Calculated properties

crystal, symmetry, case, theory, cell volume per atom [Å^3/atom], observed
L12 Pt3In, Pm-3m, -1% biaxial strain in the (001) plane, DFT-LDA, 15.4, unstrained Pt3In (Pm-3m): volume 15.86 Å³/atom (diffraction)